Computed values

Task: estimate the PBE result for monoclinic C1 Hf3 N3 Ti1 (space group Cm).
Answer: lattice parameter a 5.547 Å, b-axis lattice constant 3.199 Å, c 10.51 Å, ρ 11.54 g/cm³, ⟨dNN⟩ 2.239 Å and mean interatomic distance between titanium and its 6 nearest neighbouring atoms 2.202 Å

Task: estimate the HSE03 result for the (110) surface of HfZrO4 (space group I41/a) (3.6 Å film).
Answer: E_vac − E_CBM 1.98 eV

Task: estimate the PET-OMat-S+D3(BJ) (machine-learned potential) result for monoclinic Mo1 S4 Se2 W2 (space group Cm) (remark: without LO-TO splitting).
Answer: highest phonon wavenumber at q = 0 (without LO–TO splitting) 428 1/cm

Task: estimate the HSE06+D3(BJ) result for a (010) slab of monoclinic Al1 As1 P1 Tl1 (space group Pm) (10.4 Å film).
Answer: IP 5.55 eV

As measured, bulk Cd5 Se1 Te4 (alloy, F-43m) has a band gap of 1.43 eV (photoluminescence).
Q: What does PBE give for a (010) slab of rhombohedral Cd5 Se1 Te4 (space group R3m) (4.5 Å film)?
A: The calculated direct band gap is 2.276 eV.

Task: estimate the AM05 result for a sheet of GeSb2Se4 (space group R3m) (2 layers).
Answer: calculated energy band gap 0.00 eV

Q: What does LDA give for neutral antisite Hf on the Mn sublattice in rhombohedral Hf1 Mn1 O3 (space group R3c) (40-atom cell) (remark: doubtful: the moment doesn't fit the electron count, so bands are partly filled on this k-mesh)?
A: The net magnetic moment of the simulation cell (spin only) is 3.484 μ_B and the maximum atom-resolved spin moment is 3.678 μ_B.

Q: What does PBE give for a (110) slab of monoclinic Cu1 Ni1 S2 Se2 (space group P2/m) (11.6 Å film) (remark: doubtful: it includes the strain energy of another functional's geometry)?
A: The surface energy per unit area is 0.09 J m-2.

Experimentally, SnSe2 (P-3m1) has an electron affinity of 5.18 eV (n-type).
Task: estimate the PBE+D3 result for an ultrathin sheet of 1T-tin(IV) selenide (space group P3̄m1) (1 layer).
Answer: E_vac − E_CBM 5.47 eV

Task: estimate the PET-OMat-S (machine-learned potential) result for orthorhombic Hg4 S3 Se1 (space group Pmm2).
Answer: cell volume per atom 27.9 Å³ per atom

Task: estimate the PBE+D3(BJ) result for an ultrathin sheet of monoclinic S1 Se1 Sn1 (space group Pm) (2 layers).
Answer: cleavage energy Ecl 0.35 J m-2

Task: estimate the PBEsol+D3 result for a neutral B-on-As antisite (site 2 of 3) in GaB3As3Sb (space group Pmm2) (32-atom cell, from the pure elements) (remark: doubtful: it includes the strain energy of another functional's geometry).
Answer: defect formation enthalpy ΔHf 0.97 eV

Task: estimate the PBEsol result for neutral antisite Cd on the As sublattice in chalcopyrite cadmium tin arsenide (32-atom cell).
Answer: mean outward NN displacement Δr around the defect 0.174 Å and largest displacement of a host atom 0.367 Å

Q: What does PBE give for the (11-20) surface of MgCdSe2 (space group R3m) (6.5 Å film)?
A: The E_vac − E_CBM is 3.87 eV.

Task: estimate the PBEsol result for a (010) slab of orthorhombic Ge1 O4 Ti1 (space group Cmmm) (9.6 Å film).
Answer: ⟨dNN⟩ 1.880 Å, separation of the film's two opposite outermost atomic planes 8.922 Å and minimum nearest-neighbour distance 1.812 Å

Q: What does r2SCAN give for substitutional C on the N site (site 8 of 8) in monoclinic Ge1 N8 Si5 (space group Pm) (1 in 24)?
A: The net magnetic moment of the simulation cell (spin only) is 1 μ_B and the maximum atom-resolved spin moment is 0.402 μ_B.